Calculations on PtAl5 [P-3m1] with WC yield an average volume per atom of 15.9 Å³ per atom.
Calculations on Fe4Ni5 [I4/mmm, #139] with r2SCAN yield an average volume per atom of 11.2 Å³ per atom.
With r2SCAN, we obtain for Nb3Ni2Si3Ge [Cm, #8] an average volume per atom of 14.2 Å³ per atom.
Calculations on In2AlPAs2 [Imm2, #44] with r2SCAN yield an average volume per atom of 25.5 Å³ per atom.
With MS-PBEl, we obtain for HfPb [Cmcm, #63] an average volume per atom of 23.2 Å³ per atom.
Calculations on Ta11W [Cmmm] (+3% biaxial strain in the (001) plane) with PBEsol yield an average volume per atom of 17.9 Å³ per atom.
Calculations on Fe2Co5Ni [I4/mmm, #139] with PET-OMat-S (machine-learned potential) yield an average volume per atom of 11.0 Å³ per atom.
Calculations on CsLaSTe [R3m, #160] (biaxially strained by -2.4% in the (0001) plane) with CHGNet 0.3.0 (machine-learned potential) yield an average volume per atom of 36.9 Å³ per atom.
Calculations on WNi4Al3 [I4/mmm, #139] (+1% strain applied along the [001] axis) with r2SCAN+rVV10 yield an average volume per atom of 12.3 Å³ per atom.
Calculations on LaYNi4Si4 [Cmmm, #65] with r2SCAN yield an average volume per atom of 15.5 Å³ per atom.
Calculations on Sc6Al2O [Fm-3m, #225] with r2SCAN yield an average volume per atom of 19.2 Å³ per atom.
Calculations on HfZrSi2O8 [P-42m, #111] with r2SCAN yield an average volume per atom of 10.2 Å³ per atom.
With PET-OMat-S (machine-learned potential), we obtain for Nb8Fe [Fmmm, #69] (P = 4 GPa) an average volume per atom of 17.1 Å³ per atom.
With r2SCAN, we obtain for MnCo3Ga2 [P-3m1] (at 1.5 GPa) an average volume per atom of 11.5 Å³ per atom.
With PBEsol, we obtain for In3Al4As6Sb [Imm2, #44] an average volume per atom of 25.9 Å³ per atom.
Calculations on SrNi2GaAl [I-4m2] with OFR2 yield an average volume per atom of 17.3 Å³ per atom.
Calculations on C [R-3m, #166] (+1% strain applied along the [0001] axis) with rVV10 yield an average volume per atom of 9.2 Å³ per atom. Experiment gives unstrained C (Fd-3m) a volume of 5.67 Å³/atom (283 K, diffraction).
With HSE06, we obtain for InAl5PAs5 [Pmm2, #25] an average volume per atom of 23.3 Å³ per atom.
Calculations on P4Se3 [R-3m, #166] with SCAN+rVV10 yield an average volume per atom of 20.8 Å³ per atom.
Calculations on Mn4Ni5 [I4/mmm, #139] (biaxially strained by -3% in the (001) plane) with r2SCAN (remark: not the ground state; doubtful) yield an average volume per atom of 11.9 Å³ per atom.
Calculations on Mo3Rh [Pm-3n, #223] with MS-B86bl yield an average volume per atom of 15.2 Å³ per atom.
With SevenNet-0 (machine-learned potential), we obtain for LaAlRu2O6 [R3] an average volume per atom of 11.3 Å³ per atom.
Calculations on Ni3In2Bi [P6/mmm, #191] (P6/mmm atomic arrangement with 67% mixed pairs) with PBEsol yield an average volume per atom of 17.4 Å³ per atom.
Calculations on Co4Pd3Ni [Immm, #71] with MACE-MPA-0 (machine-learned potential) yield an average volume per atom of 12.8 Å³ per atom.
Calculations on ZrMo7 [P4/mmm, #123] with PBEsol yield an average volume per atom of 15.8 Å³ per atom.
With PBEsol, we obtain for MnFe2CoNi2 [Pmmm, #47] an average volume per atom of 11.2 Å³ per atom.
With SevenNet-0 (machine-learned potential), we obtain for ZrTiGe2O8 [I-4, #82] an average volume per atom of 10.3 Å³ per atom.
With HISS, we obtain for IrCu4Ag [P3m1, #156] (+2% strain applied along the [11-20] axis) an average volume per atom of 13.4 Å³ per atom.
With r2SCAN, we obtain for NbMoSi [Pnma, #62] (P = 15 GPa) an average volume per atom of 14.6 Å³ per atom.
Calculations on MnSi2 [Fm-3m, #225] with r2SCAN yield an average volume per atom of 14.1 Å³ per atom.
With rVV10, we obtain for C8H6O2 [P21/c] an average volume per atom of 9.9 Å³ per atom.
With r2SCAN+rVV10, we obtain for Mo2O2ICl7 [P1] an average volume per atom of 24.2 Å³ per atom.